{"formula": "orthorhombic BaZrO3 (BZO)", "sg": "Imma", "xc": "HSE", "calculated minimum direct energy gap [eV]": 4.70, "calculated SOC-corrected band gap [eV]": 4.67, "experimental value": "BaZrO3 (cubic perovskite, Pm-3m): smallest direct gap = 4.89 eV (UV-visible transmittance), band gap = 5.33 eV"}